Measurements on CuNbO3 (C2/m) find a smallest direct gap of 2.09 eV (powder, diffuse reflectance). When CuNbO₃ in C2/m is calculated with HSE06, the calculated least direct gap is 2.26 eV. We ran PBEsol on Sb₃SeTh₂ in P4mm and found that its volume is 27.4 Å³/atom. We ran r2SCAN on H₇Hf₄Nb₅ in I4mm and found that its energy of formation is -0.26 eV/atom. When N₂SY₂Zn in P6₃/mmc is calculated with r2SCAN, the calculated least direct gap is 2.72 eV.